Calculated properties

| Crystal | Space group | Functional | Mean atomic volume [Å³ per atom] | experiment |
|---|---|---|---|---|
| TiSnSe3Te | P3m1 | PBE+D3(BJ) | 24.6 | - |
| ilmenite-type LiNbO3 | - | PET-OMAD-S (machine-learned potential) | 11.0 | volume 11.26 Å³/atom (diffraction) |